Calculated properties

According to DFT-r2SCAN, Ge<sub>2</sub>NiZr in P4/nmm has a DOS within ~0.2 eV of E<sub>F</sub> of 0.610 states/eV per atom.

At the SCAN+rVV10 level, Sc4SiGeS2 in I-4m2 shows a DOS within ~0.2 eV of E<sub>F</sub> of 0.175 states/eV per atom.

According to DFT (LDA), InPd in P6<sub>3</sub>/mmc has a DOS within ~0.2 eV of E<sub>F</sub> of 0.359 states/eV per atom and a mean Fermi speed of 8.768 10⁵ m/s.

At the DFT-HSE06 level, Al<sub>5</sub>Cu<sub>3</sub> in P-6m2 shows a DOS within ~0.2 eV of E<sub>F</sub> of 0.234 states/eV per atom.

According to WC, YRu2GeSi in I4mm (remark: doubtful: the average over energy may be far from the value at the Fermi level itself, and can even change the other way) has a DOS within ~0.2 eV of E<sub>F</sub> of 0.514 states/eV per atom.

According to vdW-DF-C09, CaLaMg4 in Imm2 (on the lattice of CaLaIn4) has a DOS within ~0.2 eV of E<sub>F</sub> of 1.099 states/eV per atom.

At the N12 level, BCHf<sub>2</sub> in Amm2 shows a DOS within ~0.2 eV of E<sub>F</sub> of 0.318 states/eV per atom and a mean Fermi speed of 5.114 10⁵ m/s.

According to DFT (LDA), 2H-S<sub>2</sub>Ta in P6<sub>3</sub>/mmc has a DOS within ~0.2 eV of E<sub>F</sub> of 0.795 states/eV per atom.

At the HISS level, HfNSTi in R3m shows a DOS within ~0.2 eV of E<sub>F</sub> of 0.468 states/eV per atom and a mean Fermi speed of 5.241 10⁵ m/s.

At the DFT-HSE06 level, NbTi in Cmmm shows a DOS within ~0.2 eV of E<sub>F</sub> of 1.557 states/eV per atom and a mean Fermi speed of 4.643 10⁵ m/s.

According to BLYP, HgW<sub>8</sub> in I4/mmm (at the lattice parameters of Ta<sub>8</sub>Hg) has a DOS within ~0.2 eV of E<sub>F</sub> of 0.909 states/eV per atom.

According to revTPSS, LiNiP in P4/nmm (remark: doubtful: the cell isn't fully relaxed) has a DOS within ~0.2 eV of E<sub>F</sub> of 0.698 states/eV per atom.

At the BEEF-vdW level, Mg<sub>3</sub>Zn in P-6m2 shows a DOS within ~0.2 eV of E<sub>F</sub> of 0.382 states/eV per atom, a mean Fermi speed of 9.090 10⁵ m/s, a ħω_p (directional average) of 7.429 eV, an unscreened plasma energy in the basal plane of 7.245 eV, a Drude plasma frequency for light polarized along c of 7.783 eV and a direction-averaged resistivity scaling figure of merit (ρ<sub>0λ</sub>) of 9.994 10⁻¹⁶ Ω m².

At the r2SCAN+SOC level, A15 AuV<sub>3</sub> in Pm-3n (biaxially strained by -2.4% in the (001) plane) (remark: doubtful: the average over energy may be far from the value at the Fermi level itself, and can even change the other way) shows a DOS within ~0.2 eV of E<sub>F</sub> of 1.585 states/eV per atom.

According to optB86b-vdW, Mo<sub>4</sub>NbW in Cmmm has a DOS within ~0.2 eV of E<sub>F</sub> of 0.511 states/eV per atom.

According to DFT-HSE06, IrMo<sub>2</sub>Rh in Pmmm (remark: doubtful) has a DOS within ~0.2 eV of E<sub>F</sub> of 0.401 states/eV per atom.

According to r2SCAN+rVV10, Fe<sub>5</sub>V<sub>3</sub> in R32 (remark: doubtful) has a DOS within ~0.2 eV of E<sub>F</sub> of 0.557 states/eV per atom, a spin polarization near E<sub>F</sub> of -2.58 % and a maximum site-projected spin moment of 2.421 μ_B.

At the DFT-HSE06 level, Ge<sub>2</sub>Ir<sub>3</sub>Pd<sub>3</sub>Si in Amm2 shows a DOS within ~0.2 eV of E<sub>F</sub> of 0.294 states/eV per atom.

According to DFT (LDA), CuNiRhSi in F-43m has a DOS within ~0.2 eV of E<sub>F</sub> of 0.540 states/eV per atom and a mean Fermi speed of 4.524 10⁵ m/s.

At the r2SCAN+SOC level, ScW<sub>4</sub>Zr in F-43m (biaxially strained by -0.75% in the (111) plane) shows a DOS within ~0.2 eV of E<sub>F</sub> of 0.604 states/eV per atom, a strain energy per atom of 2.389 meV/atom and a mean in-plane normal stress in the tension-positive convention of -2.772 GPa.

At the optB88-vdW level, CHf<sub>2</sub>Sn MAX phase in P6<sub>3</sub>/mmc (+2.25% shear deformation between [1-100] and [0001]) shows a DOS within ~0.2 eV of E<sub>F</sub> of 0.376 states/eV per atom.

Measurements on Mo (Im-3m) find a plasma energy of 7.46 eV (Drude fit by eye to infrared optical constants). Measurements on Mo (Im-3m) find a product of resistivity and mean free path of 7.7 10⁻¹⁶ Ω m² (film, 295 K, by Fuchs' model, Fuchs-Sondheimer fit of resistivity against thickness). According to WC, bcc Mo has a DOS within ~0.2 eV of E<sub>F</sub> of 0.635 states/eV per atom, a mean Fermi speed of 7.785 10⁵ m/s, a ħω_p (directional average) of 8.622 eV and a direction-averaged resistivity scaling figure of merit (ρ<sub>0λ</sub>) of 6.041 10⁻¹⁶ Ω m².

According to DFT-PBEsol, BiCoSe in Pmn2<sub>1</sub> has a DOS within ~0.2 eV of E<sub>F</sub> of 0.427 states/eV per atom, a G<sub>VRH</sub> of 61.12 GPa, an isotropic Young's modulus in the Voigt–Reuss–Hill (VRH) scheme of 154.4 GPa, an isotropic Poisson ratio (VRH) of 0.263, a v<sub>L</sub> (polycrystal) of 4.358 km/s and a polycrystalline shear wave velocity of 2.472 km/s.

According to sX-LDA, BaLaSi<sub>2</sub>Zn<sub>2</sub> in P-3m1 (biaxially strained by +2% in the (0001) plane) has a DOS within ~0.2 eV of E<sub>F</sub> of 0.568 states/eV per atom.

At the DFT-PBEsol level, BaAg2As2 in P4/mmm shows a DOS within ~0.2 eV of E<sub>F</sub> of 0.395 states/eV per atom, a ħω_p (directional average) of 5.574 eV, an unscreened plasma energy in the basal plane of 4.220 eV, a Drude plasma frequency for light polarized along c of 7.589 eV, a direction-averaged resistivity scaling figure of merit (ρ<sub>0λ</sub>) of 14.17 10⁻¹⁶ Ω m² and an in-plane ρλ product of 21.39 10⁻¹⁶ Ω m².

At the DFT (LDA) level, LiPtTi<sub>4</sub> in P4/mmm shows a DOS within ~0.2 eV of E<sub>F</sub> of 0.584 states/eV per atom.

At the DFT (LDA) level, Ba3MgAg2 in P4/mmm (on the lattice of Ca3MgAg2) shows a DOS within ~0.2 eV of E<sub>F</sub> of 0.939 states/eV per atom.

At the DFT-HSE06 level, La<sub>3</sub>NiO in Pm-3m shows a DOS within ~0.2 eV of E<sub>F</sub> of 0.908 states/eV per atom.

At the DFT-HSE06 level, ErGeS in P4/nmm shows a DOS within ~0.2 eV of E<sub>F</sub> of 0.265 states/eV per atom, a spin polarization near E<sub>F</sub> of -0.66 % and a maximum site-projected spin moment of 3.000 μ_B.

At the HSEsol level, AlMoNb<sub>2</sub> in P4<sub>2</sub>/mmc (at the lattice parameters of V<sub>2</sub>MoAl) shows a DOS within ~0.2 eV of E<sub>F</sub> of 0.613 states/eV per atom.

According to DFT-HSE06, In3GaSe6 in R3 has a DOS within ~0.2 eV of E<sub>F</sub> of 0.086 states/eV per atom.

According to sX-LDA, MgSc2Zr in P4mm has a DOS within ~0.2 eV of E<sub>F</sub> of 0.904 states/eV per atom and a mean Fermi speed of 2.781 10⁵ m/s.